First-principles data

Ga2Ru in Fddd by DFT (r2SCAN) -> elastic Debye temperature 446.2 K [measured: Debye temperature 450 K (orthorhombic TiSi2 type, ceramic, from elastic constants, ultrasonic pulse echo)]
B1 InN by DFT-LDA -> elastic Debye temperature 509.9 K [measured: InN (wurtzite, P63mc): Debye temperature 660 K (calorimetric, calorimetry)]
cubic NbN by DFT (PBEsol) -> elastic Debye temperature 612.6 K [measured: Debye temperature 363 K (calorimetric, heat capacity)]
VThB4 in Cmmm by DFT (r2SCAN) -> elastic Debye temperature 700.9 K
YC2 in P6/mmm by DFT (PBEsol) -> elastic Debye temperature 675.7 K
K2MgMnF6 in C2/m by DFT (PBE) -> elastic Debye temperature 395.3 K
Al2In2PSbAs2 in C2 by PET-OMAD-S (machine-learned potential) -> elastic Debye temperature 276.9 K
Al4PAs3 in Amm2 by GFN1-xTB (tight binding) -> elastic Debye temperature 352.3 K